DFT results

In experiments on TaCo2 (Fd-3m), the volume is 12.59 Å³/atom (diffraction). Calculations on TaCo2 (Fd-3m) with PET-OMat-S (machine-learned potential) yield a mean atomic volume of 12.6 Å3/atom.
With AM05, we obtain for TaWPt<sub>2</sub>Te<sub>8</sub> (No. 10) a mean atomic volume of 26.5 Å3/atom.
Calculations on SiSn (No. 51) with DFT (PBE) yield a mean atomic volume of 27.6 Å3/atom.
Calculations on WMoO<sub>6</sub> (No. 4) with WC yield a mean atomic volume of 13.6 Å3/atom.
In experiments on Au (Fm-3m), the volume is 16.88 Å³/atom (293 K, diffraction). With r2SCAN+rVV10, we obtain for body-centered cubic gold a mean atomic volume of 17.4 Å3/atom.
With DFT (PBE), we obtain for InAlSb<sub>2</sub> (No. 156) a mean atomic volume of 33.2 Å3/atom.
With DFT (PBE), we obtain for Tl<sub>4</sub>C<sub>3</sub> (No. 166) a mean atomic volume of 20.6 Å3/atom.
Calculations on AuHgSn8 (C222) with DFT (PBE) yield a mean atomic volume of 27.3 Å3/atom.